Simulation summary

monoclinic Sr$_{5}$Ge$_{2}$N$_{6}$ in No. 15 by HSE => calculated least direct gap 2.68 eV, calculated band gap with spin-orbit coupling 2.56 eV
orthorhombic ScPrS$_{3}$ in No. 62 by HSE (remark: 4f levels left out) => calculated least direct gap 2.87 eV, calculated band gap with spin-orbit coupling 2.85 eV
layered alpha-lithium metaaluminate by HSE => calculated least direct gap 8.62 eV
monoclinic Rb$_{3}$SrNb$_{4}$P$_{8}$O$_{32}$ in No. 8 by HSE => calculated least direct gap 1.07 eV, density 3.21 g/cm³
rhombohedral Cs$_{3}$CO$_{3}$Cl in No. 167 by HSE => calculated least direct gap 5.11 eV, calculated band gap with spin-orbit coupling 5.11 eV
orthorhombic perovskite calcium hafnium sulfide by HSE => calculated least direct gap 2.34 eV, calculated band gap with spin-orbit coupling 2.28 eV
tetragonal SrTiO3 in I4/mcm by HSE => calculated least direct gap 3.40 eV, calculated band gap with spin-orbit coupling 3.39 eV, density 5.16 g/cm³, energy above competing phases -35 meV/atom [observed: band gap = 3.2 eV (single crystal, 4.2 K, spectroscopic ellipsometry), band gap = 3.25 eV (perovskite, single crystal, 8 K, time-gated photoluminescence); SrTiO3 (Pm-3m): density = 5.13 g/cm³ (specific gravity)]
olivine-type Cd2GeO4 in Pnma by HSE => calculated least direct gap 2.83 eV, density 6.21 g/cm³, energy above competing phases -41 meV/atom [observed: density = 6.4 g/cm³ (olivine, direct density measurement)]
monoclinic stannous hydrogen phosphate in No. 14 by HSE => calculated least direct gap 4.45 eV
orthorhombic Sn$_{3}$KAs$_{3}$ in No. 62 by HSE => calculated least direct gap 1.11 eV, calculated band gap with spin-orbit coupling 0.86 eV
Sr3Sc2O6 in I4/mmm by HSE => calculated least direct gap 4.04 eV
monoclinic Mo$_{2}$Y$_{5}$O$_{12}$ in No. 5 by r2SCAN+U => calculated least direct gap 1.25 eV, calculated band gap with spin-orbit coupling 1.24 eV